According to HSE06, the Ge_C–Sn_C pair in C (space group Fd-3m, no. 227) (remark: Ge_C–Sn_C(+2) may not be converged; Ge_C–Sn_C(+1) may not be converged) has a double donor level (2+/+) above E_v of 0.40 eV and a double donor level (2+/+) below E_c of 4.91 eV.
According to r²SCAN, the (110) facet of Rb2Co3S4 (space group Ibam, no. 72) (terminated by half a plane of Co, with 2 S and Rb beneath) has a height of occupied surface states above the valence-band maximum (VBM) of 0.26 eV, a depth of empty surface states below the conduction band minimum of 0.18 eV and a mean in-plane tensile surface stress of 0.1 N/m.
According to r²SCAN with HSE06 band edges, interstitial Si in alpha-SrSiO3 (space group C2/c) (remark: further charges may be stable) has a transition level (4+/2+) above E_v of 2.62 eV, a transition level (4+/2+) below E_c of 3.79 eV, a double donor level (2+/+) above E_v of 4.44 eV, a double donor level (2+/+) below E_c of 1.98 eV, a donor level (+/0) above E_v of 4.80 eV and a donor ionization energy (+/0) of 1.62 eV.
At the DD-RSH-CAM level, I_Te in Nb3Sb2Te5 (space group I-43m, no. 217) (site 12d at 0.25 0.5 0) shows a donor level (+/0) above E_v of 1.10 eV and a donor ionization energy (+/0) of 0.00 eV.
According to r²SCAN with HSE06 band edges, O vacancy in CaHfSiO5 (space group C2/c) (site 4e at 0 0.09 0.25, in the growth that favours it most) (remark: further charges may be stable) has a ΔE_f(q = +2) with the Fermi energy at the VBM of -6.50 eV, a ΔE_f(q = +1) with the Fermi energy at the VBM of -2.48 eV, a ΔE_f(q = 0) with the Fermi energy at the VBM of 2.66 eV, a ΔE_f(q = -1) with the Fermi energy at the VBM of 8.70 eV and a ΔE_f(q = -2) with the Fermi energy at the VBM of 14.83 eV.
Experimentally, BiSb3Te6 (alloy, R-3m) has a band gap of 0.17 eV (FTIR absorption edge). At the r²SCAN+rVV10 level, BiSb3Te6 (space group P21/m, no. 11) shows a calculated E_g (direct) of 0.67 eV and a calculated band gap with SOC of 0.00 eV.
At the r²SCAN+U level, the (001) facet of angelellite (Fe4O3(AsO4)2) (space group P-1, no. 2) (O-terminated, with Fe beneath, from the bulk band edges) shows an electron affinity (EA) of 4.6 eV.
At the r²SCAN+rVV10 level, CeSe2Cl2 (space group C2/m) shows a nearest-neighbour spacing d(Se–Se) of 2.31 angstrom and a Ce–Cl nearest-neighbor distance of 2.72 angstrom.
According to HSE06, the (001) facet of CaRuO4 (space group Pbcn, no. 60) (O-terminated, with O and CaRu beneath, from the bulk band edges) has an electron affinity (EA) of 5.3 eV.
At the r²SCAN level, the (0001) facet of Ni3In2S2 (space group R-3m, no. 166) (S-terminated, with Ni3In beneath) shows an electron work function of 5.2 eV.
According to r²SCAN+rVV10, the (001) facet of La2CoC (space group Immm, no. 71) (La-terminated, with CoC beneath) has a μ_loc (topmost Co atoms) of 0.25 Bohr magnetons.
At the r²SCAN+rVV10 with HSE06 band edges level, Te_Zn in CdZnTe2 (space group P3m1, no. 156) (remark: further charges may be stable) shows a donor level (+/0) above E_v of 0.21 eV, a donor ionization energy (+/0) of 1.47 eV, a transition level (0/2-) above E_v of 1.14 eV and a transition level (0/2-) below E_c of 0.55 eV.
At the r²SCAN level, the (111) surface of NdHO (space group P4/nmm) (ending in Nd over Nd2H4O4, from the bulk band edges) (remark: 4f levels left out) shows an ionisation energy of 4.1 eV.
According to r²SCAN, the (110) surface of MgH4C4O6 (space group C2/c) (ending in H over O, from the bulk band edges) has an ionisation energy of 7.3 eV.
According to r²SCAN+rVV10 with HSE06 band edges, F_O in Sn(IO3)4 (space group P-1, no. 2) (site 2i at 0.27 0.14 0.55, in equilibrium with the phases into which the crystal would decompose) has a ΔE_f(q = +1) with the Fermi energy at the VBM of -1.34 eV, a ΔE_f(q = 0) with the Fermi energy at the VBM of 1.63 eV and a ΔE_f(q = -1) with the Fermi energy at the VBM of 3.85 eV.
At the r²SCAN with HSE06 band edges level, Sr_Y in cubic Y2O3 (space group Ia-3, no. 206) (site 8a at 0 0 0) (remark: further charges may be stable) shows a PL band width W(300 K) for electron capture by the 0 state of 0.63 eV.
According to HSE06, Mo_Ba in tetragonal BaTiO3 (space group P4mm, no. 99) (remark: By its imaginary polar vibration the perfect crystal would distort at 0 K, and these numbers are for the undistorted form) has a no-phonon line energy for hole trapping by the defect in charge state +3 of 1.77 eV, a structural relaxation energy after a defect of charge +3 captures a hole of 0.85 eV, an average phonon energy ⟨ħω⟩ for hole trapping at a defect of charge +3 of 74 meV, a lower-bound Huang-Rhys factor for capture of a hole by the defect with charge +3 of 11.6, a classical NMP hole-capture barrier (initial charge state +3) of 0.25 eV and a PL peak position for radiative hole capture by the +3 charge state of 0.92 eV.
According to HSE06, the (001) facet of Nb2P4O15 (space group P21, no. 4) (O-terminated, with O, O, O and Nb beneath, from the bulk band edges) has an electron affinity (EA) of 4.3 eV.
According to r²SCAN, neutral V_Ca in Ca2SnGe2 (space group P4/mbm, no. 127) (Ca-rich) has a defect formation enthalpy ΔH_f of 3.2 eV.
According to HSE06, the Sn_Ga–V_N pair in GaN (remark: shallow levels aren't counted) has a highest stable charge state of 2 e and a lowest stable charge state q_min of 0 e.
According to r²SCAN, the (101) surface of CaAgSb (space group Pnma) (ending in Sb over Ca) has an electron work function of 2.9 eV.
At the r²SCAN with HSE06 band edges level, Mg_La in Ca2LaNbO6 (space group R3, no. 146) (remark: further charges may be stable) shows a number of unpaired electrons (q = 0) of 1 and a number of unpaired electrons (q = -1) of 0.00.
According to r²SCAN+rVV10 with HSE06 band edges, interstitial In in wurtzite InP (space group P63mc) has a number of unpaired electrons (q = +2) of 1 and a number of unpaired electrons (q = +1) of 0.00.
At the r²SCAN level, the (001) surface of TaNb2Ir (space group P42/mmc) (ending in Ta over Nb2Ir) shows an electron work function of 3.9 eV.
At the HSE06 level, Hf_i in Hf2ON2 (space group I4/mmm, no. 139) (remark: further charges may be stable) shows a donor level (+/0) above E_v of 2.99 eV and a donor ionization energy (+/0) of 0.04 eV.
According to r²SCAN+rVV10, GeSiSe3 (space group P-31m, no. 162) has an E_exfol of 20.3 meV/Å^2, an energy per atom required to isolate a layer from the bulk of 71 meV/atom, an exfoliation energy for a more favorable stacking order of 21.4 meV/Å^2, a monolayer density of states at the Fermi level of 0.48 per eV per atom and a monolayer work function of 5.38 eV.
At the HSE06 level, the C_i–O_i pair in Si shows a pairing energy for E_F at the VBM (energy cost of separating the pair) of 1.61 eV, a pairing energy for E_F at midgap (energy cost of separating the pair) of 1.55 eV, a pairing energy for E_F at the CBM (energy cost of separating the pair) of 1.42 eV and a pairing energy for neutral defects (energy cost of separating the pair) of 1.55 eV.
At the r²SCAN+rVV10 level, the (001) facet of LaPdSb2 (space group P4/nmm, no. 129) (terminated by 2 Sb, with La beneath) shows an electron work function of 5.4 eV.
According to r²SCAN, electron self-trapping in Zn2WO4 (space group C2/c, no. 15) has an energy gain of the trapped state over the delocalized state of 0.22 eV, a trap level below the conduction band edge of 0.66 eV, a distortion energy E_dist of 0.44 eV and a hopping activation energy E_a of 0.07 eV.
At the r²SCAN with HSE06 band edges level, V_P in RbNaZn2P2 (space group P-3m1, no. 164) (remark: further charges may be stable) shows a number of unpaired electrons (q = +2) of 1, a number of unpaired electrons (q = +1) of 0.00, a number of unpaired electrons (q = -1) of 2 and a number of unpaired electrons (q = -2) of 1.
According to r²SCAN+rVV10 with HSE06 band edges, Tm on Cs's site in CsTmZnTe3 (space group Cmcm) (in the growth that favours it most) (remark: further charges may be stable) has a formation energy with the Fermi level at midgap of 2.34 eV.
At the r²SCAN with HSE06 band edges level, V_S in SrCuScS3 (space group Cmcm, no. 63) (site 8f at 0 0.37 0.56, in the growth that favours it most) (remark: further charges may be stable) shows a ΔE_f(q = +2) with the Fermi energy at the VBM of 0.36 eV, a ΔE_f(q = +1) with the Fermi energy at the VBM of 1.41 eV and a ΔE_f(q = 0) with the Fermi energy at the VBM of 2.65 eV.